{"compound": "monoclinic Ag5Pt7", "space_group": "C2/m, no. 12", "system": "(001) slab, 20.6 Å slab", "method": "PBEsol", "computed energy band gap [eV]": 0.00}
{"compound": "trigonal In2Rh3Mg", "space_group": "P-3m1, no. 164", "system": "(10-10) slab, 3.9 Å slab", "method": "HSE03", "computed energy band gap [eV]": 0.00}
{"compound": "orthorhombic SnCu2Tl2Se4", "space_group": "Fmm2, no. 42", "system": "(110) slab, 8.0 Å slab", "method": "r2SCAN", "computed energy band gap [eV]": 0.96}
{"compound": "tetragonal PtIrSc2", "space_group": "P4/mmm, no. 123", "system": "(110) slab, 6.8 Å slab", "method": "PBEsol", "computed energy band gap [eV]": 0.00}
{"compound": "Rb2K2BeAs2", "system": "(11-20) film, about 8 Å thick (on the ordered crystal's own axes), with Fe for the outermost Be", "method": "HISS", "computed energy band gap [eV]": 0.83}
{"compound": "tetragonal Sn2YMg", "space_group": "I4/mmm, no. 139", "system": "(100) slab, 9.0 Å slab", "method": "HSE06", "computed energy band gap [eV]": 0.00}
{"compound": "hexagonal ScLuO3", "space_group": "P6_3/mmc, no. 194", "method": "HSE06", "computed energy band gap [eV]": 4.80}
{"compound": "tetragonal Al2Co5Ti3", "space_group": "P4/mmm, no. 123", "method": "r2SCAN", "computed energy band gap [eV]": 0.00}
{"compound": "monoclinic CuC4N2H4Cl2", "space_group": "C2/m, no. 12", "method": "HISS", "computed energy band gap [eV]": 3.66}
{"compound": "SiBiTe3", "space_group": "R-3", "system": "sheet, 2 layers", "method": "rVV10", "computed energy band gap [eV]": 0.91, "measured": "bulk SiBiTe3 (R-3): band gap = 0.25 eV (infrared absorption edge)"}
{"compound": "CoNi2Se4", "space_group": "C2/m", "system": "(001) surface, 10.6 Å film", "method": "PBEsol", "computed energy band gap [eV]": 0.00}
{"compound": "monoclinic WYO4", "space_group": "C2/c, no. 15", "method": "r2SCAN", "computed energy band gap [eV]": 0.00}
{"compound": "monoclinic ordered Zn0.4Hg0.6Se0.4Te0.6", "space_group": "Cm, no. 8", "method": "HSE06", "computed energy band gap [eV]": 0.35}
{"compound": "PdPt2Sr6", "system": "(10-10) film, about 13 Å thick, orientation given in the ordered crystal's axes, with gold in place of the outermost platinum", "method": "PBEsol", "computed energy band gap [eV]": 0.00}
{"compound": "LaAuCu2", "system": "(11-20) film, about 9 Å thick (on the ordered crystal's own axes)", "method": "HSE06", "computed energy band gap [eV]": 0.00}
{"compound": "Ta4Nb5W", "space_group": "Amm2", "method": "r2SCAN", "computed energy band gap [eV]": 0.00}
{"compound": "Sr3InAlSi2", "space_group": "Imm2", "method": "HSE12s", "computed energy band gap [eV]": 0.00}
{"compound": "monoclinic Sc4NS", "space_group": "C2/m, no. 12", "system": "(010) slab, 8.4 Å slab", "method": "LDA", "computed energy band gap [eV]": 0.00}
{"compound": "tetragonal Ru2ZrSi2", "space_group": "I4/mmm, no. 139", "system": "(100) slab, 8.1 Å slab", "method": "r2SCAN", "computed energy band gap [eV]": 0.00}
{"compound": "NiCu4Al2", "space_group": "Cm", "system": "(010) surface, 7.1 Å film", "method": "HSE06", "computed energy band gap [eV]": 0.00}
{"compound": "monoclinic VTi3C2N2", "space_group": "C2/m, no. 12", "system": "(010) slab, 7.5 Å slab", "method": "HSE06", "computed energy band gap [eV]": 0.00}
{"compound": "monoclinic Bi5SbS3Te6", "space_group": "Cm, no. 8", "method": "HISS+SOC", "remark": "doubtful: the gap is so narrow that the bands may be crossed or inverted", "computed energy band gap [eV]": 0.10}
{"compound": "orthorhombic Pd3Co3Fe", "space_group": "Imm2, no. 44", "system": "(100) slab, 4.0 Å slab", "method": "HSE06", "computed energy band gap [eV]": 0.00}
{"compound": "cubic ordered TaPtAl0.75In0.25", "space_group": "P-43m, no. 215", "method": "LDA", "computed energy band gap [eV]": 0.56}